CrCoPt2 (P4/mmm): theory against experiment

Volume
- calculated, MACE-MPA-0 (machine-learned potential): 13.95 Å³/atom
- calculated, PET-OMat-S (machine-learned potential): 13.73 Å³/atom
- calculated, MS-PBEl: 13.57 Å³/atom
- calculated, DFT-PBE: 13.82 Å³/atom
- calculated, DFT-r2SCAN: 13.94 Å³/atom
- experiment: 13.66 Å³/atom (diffraction)

Lattice constant c
- calculated, DFT-r2SCAN: 3.727 Å
- experiment: 3.746 Å (diffraction)

Lattice constant a
- calculated, DFT-r2SCAN: 3.861 Å
- experiment: 3.819 Å (diffraction)